{"formula": "LaZnSbO", "sg": "No. 129", "case": "(100) facet, slab thickness = 4.2 Å", "xc": "PBE", "electron affinity [eV]": 3.01}
{"formula": "3R-MoSe2", "sg": "R3m", "case": "sheet, 5 layers", "xc": "PBE+D3(BJ)", "remark": "doubtful", "electron affinity [eV]": 4.23}
{"formula": "PbCdSe2", "sg": "No. 31", "case": "(100) facet, slab thickness = 6.1 Å", "xc": "r²SCAN", "electron affinity [eV]": 4.10}
{"formula": "BaNCSCl", "sg": "No. 11", "case": "(010) facet, slab thickness = 6.9 Å", "xc": "PBE0@PBE", "electron affinity [eV]": 0.78}
{"formula": "zinc blende GaP", "case": "(110) facet, slab thickness = 7.8 Å", "xc": "revPBE", "electron affinity [eV]": 3.97, "measured": "electron affinity 3.45 eV (single crystal, (110) face, cleaved surface, approximate preliminary value, photoemission)"}
{"formula": "wurtzite ZnO", "case": "(10-10) facet, slab thickness = 5.7 Å", "xc": "vdW-DF-cx", "electron affinity [eV]": 4.69, "measured": "electron affinity 4.6 eV (single crystal, (10-10) face, sputtered and annealed, extrapolated to time zero after annealing, ARUPS)"}
{"formula": "SnSSe", "sg": "No. 8", "case": "2D sheet, thickness of 2 layers", "xc": "rev-vdW-DF2", "remark": "doubtful", "electron affinity [eV]": 5.53}
{"formula": "WTeS", "sg": "No. 12", "case": "2D sheet, number of layers: 1", "xc": "PBE", "electron affinity [eV]": 3.34}
{"formula": "ordered AlAs0.25Sb0.75", "sg": "No. 160", "case": "(11-20) facet, slab thickness = 6.4 Å", "xc": "r²SCAN", "electron affinity [eV]": 4.88}
{"formula": "CdSnMoO6", "sg": "P312", "case": "(11-20) surface, 5.3 Å film", "xc": "HSE06@PBE", "electron affinity [eV]": 4.66}
{"formula": "zinc blende InSb", "sg": "No. 216", "case": "(110) facet, slab thickness = 9.2 Å", "xc": "HSE06", "electron affinity [eV]": 3.55, "measured": "electron affinity 4.59 eV (single crystal, (110) face, photoelectric threshold minus gap)"}
{"formula": "β-Sn3N4", "case": "(0001) facet, slab thickness = 3.4 Å", "xc": "PBE+D3(BJ)", "electron affinity [eV]": 4.82}
{"formula": "Ge5SiP6", "sg": "Cm", "case": "sheet, 2 layers", "xc": "LDA", "electron affinity [eV]": 4.38}
{"formula": "ordered K0.8Na0.2Cl", "sg": "No. 71", "case": "(010) facet, slab thickness = 6.2 Å", "xc": "PBEsol", "electron affinity [eV]": 1.30}
{"formula": "GeSi5", "sg": "No. 44", "case": "(100) facet, H-passivated thin film, t = 7.8 Å", "xc": "HSE06", "electron affinity [eV]": 3.22}
{"formula": "NaCl-type CaSe", "case": "(001) facet, slab thickness = 8.9 Å", "xc": "RPBE", "electron affinity [eV]": 2.05, "measured": "CaSe (Fm-3m): electron affinity 2.32 eV (temperature dependence of conductivity and thermionic emission)"}
{"formula": "β-Ga2O3", "case": "(100) facet, slab thickness = 17.9 Å", "xc": "LDA", "electron affinity [eV]": 5.24, "measured": "electron affinity 4 eV (single crystal, (100) face, photoemission spectroscopy)"}
{"formula": "Mg2PBr", "sg": "No. 160", "case": "(11-20) facet, slab thickness = 16.9 Å", "xc": "SCAN", "electron affinity [eV]": 4.04}
{"formula": "MgHfN2", "sg": "I-42d", "case": "(110) surface, 8.6 Å film", "xc": "PBE", "electron affinity [eV]": 2.67}
{"formula": "TiO2", "sg": "No. 62", "case": "(010) facet, slab thickness = 7.5 Å", "xc": "PBEsol", "electron affinity [eV]": 4.41, "measured": "TiO2 (rutile, P42/mnm): electron affinity 4 eV (single crystal, derived from Au barrier height, assuming effective mass 9 m0, Au Schottky barrier)"}
{"formula": "ordered Cs0.5K0.5Br", "sg": "No. 166", "case": "(11-20) facet, slab thickness = 5.0 Å", "xc": "HSE06@PBE", "electron affinity [eV]": 1.38}
{"formula": "tetragonal ZrO2", "case": "(100) facet, slab thickness = 9.0 Å", "xc": "HSE06@PBE", "electron affinity [eV]": 1.38, "measured": "ZrO2 (phase not stated): electron affinity 2.5 eV"}
{"formula": "AgLiCl2", "sg": "No. 166", "case": "(10-10) facet, slab thickness = 4.3 Å", "xc": "PBEsol", "electron affinity [eV]": 3.79}
{"formula": "wurtzite GaN", "case": "(10-10) facet, slab thickness = 11.0 Å", "xc": "LDA", "electron affinity [eV]": 4.44, "measured": "electron affinity 4.06 eV ((10-10) face, scanning tunnelling spectroscopy in vacuum)"}
{"formula": "In2AlAs3", "sg": "No. 156", "case": "(11-20) facet, slab thickness = 8.5 Å", "xc": "PBE", "electron affinity [eV]": 3.99}
{"formula": "ordered Cd0.2Zn0.8S", "sg": "No. 160", "case": "(11-20) facet, slab thickness = 7.7 Å", "xc": "PBEsol", "electron affinity [eV]": 3.80}
{"formula": "3R-MoS2", "case": "2D sheet, thickness of 2 layers", "xc": "revPBE", "remark": "doubtful", "electron affinity [eV]": 4.20, "measured": "MoS2 (P63/mmc): electron affinity 4 eV"}
{"formula": "4H-Ge", "sg": "No. 194", "case": "(0001) facet, H-passivated thin film, t = 6.6 Å", "xc": "PBEsol", "electron affinity [eV]": 3.90}
{"formula": "Ga2NP", "sg": "No. 156", "case": "(11-20) facet, slab thickness = 7.1 Å", "xc": "RPBE", "electron affinity [eV]": 4.16}
{"formula": "ordered PbSe0.5S0.5", "case": "2D sheet", "xc": "PBE", "electron affinity [eV]": 3.09}
{"formula": "ordered Sc0.5Al0.5N", "sg": "No. 187", "case": "(11-20) facet, slab thickness = 3.5 Å", "xc": "LDA", "electron affinity [eV]": 2.77}
{"formula": "MnSbS2Br", "sg": "C2/m", "case": "(010) surface, 7.6 Å film", "xc": "PBEsol", "electron affinity [eV]": 4.47}